As measured, FeB (Pnma) has a volume of 8.23 Å³/atom (300 K, diffraction). Within HISS, iron monoboride (space group No. 187) is found to have a cell volume per atom of 7.7 Å3/atom.
Nb6Mo6Pb2SiGe (space group R3) was studied in r²SCAN+SOC, where its density of states N(E) averaged over approximately EF ± 0.4 eV equals 0.438 states/eV per atom.
Sb substituting for Nb (site 1 of 3) in ordered NbS0.5Se1.5 (space group No. 187) (sublattice concentration 1/12) was studied in HSE06+D3(BJ), where its substitution energy equals 4.29 eV.
Within optPBE-vdW, the (1 1 0) intermetallic Ag4CuIn surface (space group No. 123) (4.2 Å thick film) (remark: doubtful: it includes the strain energy of another functional's geometry) is found to have a surface formation energy of 0.84 J/m^2.
Within HSE06, neutral H at an interstitial site in Li2PbSnS2Se2 (space group No. 5) (supercell size: 32 atoms, reference: pure elements) (remark: doubtful: it includes the strain energy of another functional's geometry) is found to have a formation energy E_f of 1.64 eV.
Within r2SCAN, the (11-20) ordered In0.25Al0.75Sb surface (space group No. 160) (6.6 Å thick film) is found to have a surface formation energy of 0.61 J/m^2.
Within N12, Fe substituting for Co in CoSi4 (cobalt silicide) (space group No. 152) (sublattice concentration 1/6) is found to have a substitution energy of -0.08 eV.
Within MVS, the (1 1 0) intermetallic YbPb surface (space group No. 123) (10.0 Å thick film) (remark: doubtful) is found to have a density of states N(E) averaged over approximately EF ± 0.2 eV of 0.507 states/eV per atom.